First-principles data

1. Ba₂SrNb₂O₈ [R-3m]: WC theoretical energy gap 4.32 eV
2. BaSrCdB₂O₆ [Cm]: SCAN theoretical energy gap 3.74 eV
3. CdBe₃S₃Se [Pmm2]: DFT (PBEsol) theoretical energy gap 2.45 eV
4. RbCN [Pmmn], on the lattice of KCN: M06-HF theoretical energy gap 12.88 eV
5. Cd₂Zn₂STe₂Se [Pm]: r2SCAN meta-GGA theoretical energy gap 0.61 eV
6. Ca₂CdSbBi [Cmc2₁]: PBEsol+D3(BJ) theoretical energy gap 0.15 eV
7. Cs2Bi2O5 [P1], -2.25% uniaxial strain along [100], other dimensions held: r2SCAN meta-GGA (remark: doubtful: this method may have relaxed the cell to another structure than the given one) theoretical energy gap 2.37 eV
8. elemental chlorine (Cl) [P2₁/c]: QSGW theoretical energy gap 6.32 eV
9. BaSrTa₂N₂O₄ [I4mm]: TASK theoretical energy gap 2.32 eV [expt.: BaSrTa2N2O4 (alloy, Pm-3m): band gap = 1.95 eV (diffuse reflectance)]
10. RbKAuAs [P2₁/m], on the lattice of RbKAgAs: HSE06 hybrid DFT theoretical energy gap 1.54 eV
11. magnesium telluride (MgTe) [R3m], -1% biaxial strain in the (0001) plane: r2SCAN0 (remark: doubtful: the k-mesh, or the interpolation on it, may be too coarse) theoretical energy gap 4.38 eV [expt.: unstrained MgTe (phase not stated): band gap = 3.49 eV]
12. KNa₂Au₃P₂ [R-3m], +3% shear strain between [1-100] and [0001]: r2SCAN+SOC theoretical energy gap 0.37 eV